DFT results

With r2SCAN, we obtain for Mn6PtGa in P4/mmm an average volume per atom of 14.5 A^3/atom.
With r²SCAN+U, we obtain for Co₂Cs₅O₈ in C2/m an average volume per atom of 23.0 A^3/atom.
Calculations on Al₂As₂K₂O₇ in P3̄m1 with r²SCAN+rVV10 yield an average volume per atom of 16.0 A^3/atom.
Calculations on Al₂Ge₂Y in P3̄m1 with r2SCAN yield an average volume per atom of 20.6 A^3/atom. In the lab, Al2Ge2Y (P-3m1) shows a volume of 20.52 Å³/atom (diffraction).